LAK gives MoN (P63/mmc) a density of states within about 0.2 eV of the Fermi energy of 0.346 states/eV per atom.

PBEsol predicts that a sheet of WVS4 (+2.4% biaxial strain in its plane) has a lowest zone-center optical phonon frequency (negative if imaginary) of 141.9 cm-1.

LDA gives In3Ga2AlN6 (#8) (+0.5% uniaxial strain along [001]) a hole effective mass (harmonic mean over directions) of 0.265 mₑ.

PBEsol predicts that CoAu2AgSn4 (P2/m) (+1% uniaxial strain along [010], other dimensions held) has a mean nearest-neighbour (NN) spacing of 2.657 Å, a shortest center-to-vertex distance in the Ag coordination polyhedron of 2.706 Å and a maximum first-shell Ag–neighbour separation r_max of 2.835 Å.

r²SCAN+rVV10 predicts that Ge3Zr2TiO9 (#38) (remark: doubtful: it includes the strain energy of another functional's geometry) has a formation enthalpy of -2.48 eV atom⁻¹.

MACE-MPA-0 (machine-learned potential) gives ScPSe2Te2 (#187) (remark: doubtful: it includes the strain energy of another functional's geometry) a formation enthalpy of -0.46 eV atom⁻¹.

CHGNet 0.3.0 (machine-learned potential) predicts that InGaAs2 (Pmn21) has a V/N of 26.7 Å3/atom.

PBEsol gives Hf2ZrSiO8 (#119) a hole effective mass (harmonic mean over directions) of 2.878 mₑ.

PET-OMat-S (machine-learned potential) gives MnRhSb6 (#12) a lowest zone-center optical phonon frequency (negative if imaginary) of 60.51 cm-1.

PBE predicts that La2YLuO6 (Pm) (-3% uniaxial strain along [100]) has a calculated lowest direct band-gap energy E_dir of 4.055 eV.

HSE06 predicts that Bi3Te2Se (#156) (-4.5% uniaxial strain along [1-100], other dimensions held) (remark: doubtful: the gap is so narrow that the bands may be crossed or inverted) has a calculated electronic band gap of 0.11 eV.

LDA gives ZrI4 (#215) (+2% biaxial strain in the (001) plane, other dimensions held) (remark: doubtful) an electron band mass of 1.67 mₑ.

PET-MAD-S 1.6 (machine-learned potential) gives Hg2BiBr (#160) (remark: without LO-TO splitting) an ω_max(Γ) of 127 cm-1.

GFN1-xTB (tight binding) predicts that AlAs (-2% uniaxial strain along [111]) has a strain energy of 2.577 meV/atom and a uniaxial stress (tension positive) of -1.888 GPa.

PET-MAD-S 1.6+D3(BJ) (machine-learned potential) gives BiAsSeTe2 (R3m) an elastic tensor component C44 of 19.27 GPa.

PBEsol predicts that L12 NbZn3 has a Debye temperature (elastic) of 425.3 K.

B3LYP gives In5GaP6 (P3m1) a calculated lowest direct band-gap energy E_dir of 1.425 eV.

PBE gives Ca3In2N4 (#15) a calculated lowest direct band-gap energy E_dir of 0.843 eV.

PBE gives ordered Si0.5Ge0.5C7 (#44) (-1.5% biaxial strain in the (001) plane) a V/N of 6.9 Å3/atom.

PBEsol predicts that rock-salt LaS has a V/N of 24.4 Å3/atom. As measured, LaS (Fm-3m) has a volume of 25.08 Å³/atom (diffraction).

MACE-MPA-0 (machine-learned potential) gives cubic BaZrO3 (Pm-3m) (at 4 GPa) a Voigt–Reuss–Hill shear modulus of 91.54 GPa, a modulus of elasticity (Hill average) of 232.5 GPa, an elastic tensor component C11 of 320.0 GPa, an elastic tensor component C12 of 92.68 GPa, an elastic tensor component C44 of 79.17 GPa and a Poisson's ratio νH in the Hill approximation of 0.270. Measurements on BaZrO3 (Pm-3m) at ambient pressure find a shear modulus of 103 GPa, a Young's modulus of 243 GPa and a Poisson's ratio of 0.31.

PBEsol gives B2 PdCu (Pm-3m) a Poisson's ratio νH in the Hill approximation of 0.368.

PBE predicts that wurtzite Si0.5Ge0.5 (#186) (+2.4% biaxial strain in the (11-20) plane, other dimensions held) has a calculated electronic band gap of 0.29 eV. When Si0.5Ge0.5 (alloy, amorphous) is measured, the optical gap is 1.45 eV (film, hydrogenated a-Si,Ge:H, about 50 at.% Ge, glow discharge, Tauc plot).

r²SCAN0 gives Ba2LaNbO6 (#225) a calculated lowest direct band-gap energy E_dir of 5.542 eV.